Simulation summary

cubic perovskite barium metastannate was studied in PBE0@PBE, where its theoretical band gap Eg equals 2.70 eV. Experiment gives it a band gap of 3.1 eV (perovskite).

Within r2SCAN+rVV10, CrTiCN (Cm) (+1.5% biaxial strain in the (001) plane, other dimensions held) is found to have a theoretical band gap Eg of 0.00 eV.

Al1 Co3 S2 Sn1 (R-3m, #166) was studied in PBE (remark: doubtful: so small a gap may close between the k-points), where its theoretical band gap Eg equals 0.02 eV.

Cd3 Hg1 S4 (P3m1, #156) (+2% strain applied along the [11-20] axis) was studied in PBE0@PBE, where its theoretical band gap Eg equals 2.13 eV.

P2 Ru2 Y1 (I4/mmm, #139) was studied in vdW-DF, where its theoretical band gap Eg equals 0.00 eV.

Within LDA, C1 N2 Ti3 (P-3m1, #164) (biaxially strained by +1% in the (11-20) plane) is found to have a theoretical band gap Eg of 0.00 eV.

Ag2PbGeSe4 (I-4) (+2% uniaxial strain along [110]) was studied in HSE06@PBE, where its theoretical band gap Eg equals 1.09 eV.

Within HSE06@PBE, SnBr4 (stannic bromide) (P-43m, #215) is found to have a theoretical band gap Eg of 3.07 eV.

Within LDA, PbTiO3 (R32) is found to have a theoretical band gap Eg of 0.54 eV.

Ruddlesden-Popper distrontium titanate was studied in PBEsol, where its theoretical band gap Eg equals 1.98 eV. When it is measured, the band gap is 3.52 eV (powder, 295 K, diffuse reflectance).

Within r2SCAN, a freestanding sheet of S1 Se1 V1 is found to have a theoretical band gap Eg of 0.59 eV.

Fe2 Ni1 Pt1 (P2/m, #10) (-1.5% strain applied along the [010] axis) was studied in WC, where its theoretical band gap Eg equals 0.00 eV.

Ir2 Pd1 (I4/mmm, #139) was studied in RPBE, where its theoretical band gap Eg equals 0.00 eV.

Within r2SCAN, Lu2Si2O7 (Fd-3m) (-0.5% uniaxial strain along [110]) is found to have a theoretical band gap Eg of 5.74 eV. In the lab, unstrained Lu2Si2O7 (C2/m) shows an optical gap of 7.15 eV (10 K, exciton peak in synchrotron VUV luminescence excitation).

Hf2 N2 S1 (P-3m1, #164) was studied in PBE, where its theoretical band gap Eg equals 0.89 eV.

Within AM05, a freestanding sheet of PbO (plumbous oxide) (under an in-plane biaxial strain of +1%) is found to have a theoretical band gap Eg of 2.41 eV.